First-principles data

Mg2Zn3O5 (Imm2, orthorhombic)
functional: r2SCAN+rVV10
electron band mass: 0.28 m_e

Cu2Al2Se3S (Pm, monoclinic)
functional: r²SCAN
ρ_calc: 3.635 g/cm³
⟨d_NN⟩: 2.241 angstrom
cell parameter a: 5.800 angstrom
length of lattice vector b: 6.095 angstrom
cell length c: 5.818 angstrom
∠(a, c) of the conventional cell: 91.61 degrees

Cd5S2Se2Te (Imm2)
functional: AK13
remark: doubtful
reciprocal of the direction-averaged inverse hole effective mass: 0.557 m_e

HfTi2Pt4Sb4 (I-42m, tetragonal)
functional: PBEsol
wavenumber of the lowest-lying optical phonon at the Brillouin zone centre (negative if imaginary): 85.91 cm⁻¹

indium sulfide (R-3m, rhombohedral)
functional: rVV10
remark: doubtful: it relaxed to a cell whose proportions differ from the given one's by over 8%; without LO-TO splitting
highest Γ-point phonon frequency: 274 cm⁻¹
observed: In2S3 (tetragonal defect spinel, I41/amd): highest zone-centre phonon = 367 cm⁻¹ (Raman scattering)

Ti4Cr4C3N (I4mm)
functional: MACE-MPA-0 (machine-learned potential)
bulk modulus K: 252 GPa

NiCu2In4 (R-3m)
functional: r²SCAN
ρ_calc: 7.959 g/cm³
⟨d_NN⟩: 2.559 angstrom
cell parameter a: 4.225 angstrom
cell length c: 26.12 angstrom
⟨d⟩ from the Cu site to its 8 NNs: 2.686 angstrom

Sr4BaS5 (I4/mmm, tetragonal)
functional: PBEsol
wavenumber of the lowest-lying optical phonon at the Brillouin zone centre (negative if imaginary): 46.41 cm⁻¹
average high-frequency dielectric constant: 4.884
polarization-averaged long-wavelength refractive index: 2.210
Δn (n_e − n_o): -0.002